Simulation summary

TiAuGa (F-43m, cubic)
functional: HSE06
calculated smallest direct gap: 1.389 eV
Voigt–Reuss–Hill shear modulus: 54.01 GPa
modulus of elasticity (Hill average): 142.9 GPa
elastic modulus C11: 176.7 GPa
elastic modulus C12: 113.1 GPa
elastic modulus C44: 77.08 GPa

Na2PbZnF6 (Fm-3m, cubic)
functional: r²SCAN
calculated smallest direct gap: 4.454 eV

BaGeAs2O8 (C2/m, monoclinic), -1% (001) biaxial strain
functional: r²SCAN
calculated smallest direct gap: 3.972 eV

chalcopyrite cadmium tin arsenide (I-42d, tetragonal)
functional: HISS
calculated smallest direct gap: 0.642 eV
experiment: band gap = 0.26 eV

CdSnCl6 (R-3, rhombohedral)
functional: TM
calculated smallest direct gap: 2.331 eV

Ti3SnO8 (P-43m, cubic), fixed Zr3SnO8 cell
functional: r2SCAN-L
calculated smallest direct gap: 1.967 eV

Ag2HgSiS2Se2 (Fmm2, orthorhombic)
functional: HISS+SOC
calculated smallest direct gap: 1.795 eV
directional harmonic mean hole mass ⟨1/m_h*⟩⁻¹: 0.673 mₑ

coesite (silicon dioxide), +0.5% (010) biaxial strain
functional: HSE06
calculated smallest direct gap: 7.778 eV
experiment: unstrained SiO2 (P42/mnm): optical gap = 8.75 eV (single crystal, 290 K, optical absorption threshold)